intermetallic RuIn₃ in P4₂/mnm, #136, temperature: 300
functional: Boltzmann equation in PET-MAD, on a structure that the potential relaxed and DFT didn't
mean lattice thermal conductivity at 300 K by the Boltzmann equation in a learned potential: 4.04 W/(m K)
lattice thermal conductivity in its best direction at 300 K by the Boltzmann equation in a learned potential: 4.23 W/(m K)
lattice thermal conductivity in its worst direction at 300 K by the Boltzmann equation in a learned potential: 3.65 W/(m K)
ratio of the best direction's lattice thermal conductivity to the worst's at 300 K by the Boltzmann equation in a learned potential: 1.16
mean lattice thermal conductivity with one isotope of each element at 300 K by the Boltzmann equation in a learned potential: 4.05 W/(m K)
mean width of the phonons, as a share of their frequency, at 300 K by the Boltzmann equation in a learned potential: 1.10 %
observed: thermal conductivity = 5.5 W/(m K) (300 K, less the electrons' part, lattice part)